We ran GGA-PBEsol on γ-molybdenum monocarbide in P-6m2 and found that its 300 K lattice-scattering resistivity in the basal plane is 7.250 micro-ohm cm, its c-axis resistivity due to electron-phonon scattering at 300 K is 8.526 micro-ohm cm, its electron-phonon interaction constant lambda is 0.174 and its electron mean free path (EMFP) at 300 K is 23.27 nm. In experiments on MoC (hexagonal), the resistivity is 50 μΩ cm. In experiments on MoC (phase not stated), the electron–phonon coupling constant is 0.67.

When B1 lithium fluoride (at 1.5 GPa) is calculated with PW91, the computed minimum vertical band gap is 9.358 eV. As measured, LiF (Fm-3m) at ambient pressure has a band gap of 13.7 eV (single crystal, optical absorption).

When the gallium aluminum nitride GaAlN2 in R3m (+1% uniaxial strain along [1-100]) is calculated with GGA-PBEsol, the computed minimum vertical band gap is 2.574 eV.

We ran GGA-PBE on NiAgIr2 intermetallic in P4/mmm (on the lattice of NiAgCu2) and found that its computed bandgap energy is 0.0 eV.

When AuCu3-type YIn3 in Pm-3m (at 2 GPa) is calculated with DFT-LDA (remark: doubtful), the ⟨v_F⟩ is 7.115 10⁵ m/s.

When the zirconium platinum silicide ZrPtSi in F-43m is calculated with revTPSS, the computed minimum vertical band gap is 1.818 eV.

When Nb in Im-3m (at 4 GPa) is calculated with PET-OMAD-S (machine-learned potential), the G_H is 24.14 GPa, the isotropic Young's modulus in the Voigt–Reuss–Hill (VRH) scheme is 68.99 GPa, the c11 is 213.4 GPa, the c12 is 134.8 GPa, the c44 is 17.23 GPa and the Hill-averaged Poisson ratio is 0.429. In experiments on Nb (Im-3m), the Poisson's ratio is 0.397 (293 K, isotropic aggregate). In experiments on Nb (Im-3m) at ambient pressure, the C12 is 134 GPa. In experiments on Nb (bcc, Im-3m) at ambient pressure, the shear modulus is 37.5 GPa (polycrystal, 298 K, commercial purity), the Young's modulus is 104.9 GPa, the C11 is 246.5 GPa (single crystal, 300 K) and the C44 is 28.7 GPa (single crystal, adiabatic).

When rock-salt BaS in Fm-3m (-1% biaxial strain in the (001) plane) is calculated with PET-OMAD-S (machine-learned potential), the atomic volume is 31 Å³ per atom. Experiment gives unstrained BaS (Fm-3m) a volume of 32.58 Å³/atom (diffraction).

When rock-salt PbSe in Fm-3m is calculated with HSE06@PBE, the computed minimum vertical band gap is 0.571 eV. Measurements on it find a smallest direct gap of 0.29 eV (rocksalt, 300 K).

We ran GGA-PBE on rock-salt magnesium selenide and found that its atomic volume is 21 Å³ per atom.

When Ge1 Mo1 Si1 in P4/nmm is calculated with r²SCAN, the atomic volume is 14 Å³ per atom.

We ran GGA-PBE on As1 Nb1 Si1 in P4/nmm (-1.2% biaxial strain in the (001) plane) and found that its computed bandgap energy is 0.0 eV. Experiment gives unstrained As1 Nb1 Si1 (P4/nmm) a band gap of 0 eV (a metal, no gap).

When CaCo2Ge2 in I4/mmm is calculated with PET-OMAD-S (machine-learned potential), the K_0 is 105 GPa.

We ran GGA-PBE on InAlN2 in R3m (+1.6% biaxial strain in the (0001) plane) and found that its computed minimum vertical band gap is 0.872 eV. As measured, Al0.5In0.5N (alloy, wurtzite, P63mc) has an optical gap of 2.56 eV (film, sputtered on sapphire, degenerate n-type 10^20-10^21 cm-3, Burstein-Moss shifted).

When VNbCN in R3m is calculated with GGA-PBEsol, the density of states within about 0.2 eV of the Fermi energy is 0.424 states/eV per atom, the ⟨v_F⟩ is 4.659 10⁵ m/s, the free-carrier plasma energy averaged over all directions is 5.198 eV, the ħω_p,ab is 5.711 eV, the Drude plasma energy ħω_p along the c axis is 3.979 eV and the mean ρ_0 × λ over crystal directions is 9.273 10⁻¹⁶ Ω m².

When the yttrium gallium nitride YGaN2 in P3m1 (-1% biaxial strain in the (0001) plane) is calculated with GGA-PBEsol, the a-axis length is 3.484 Å, the cell length c is 5.512 Å, the density is 5.348 g/cc, the ⟨d_NN⟩ is 2.016 Å, the shortest Y–X distance (X in the first shell) is 2.151 Å and the longest Y–X distance (X = first-shell neighbor) is 2.307 Å.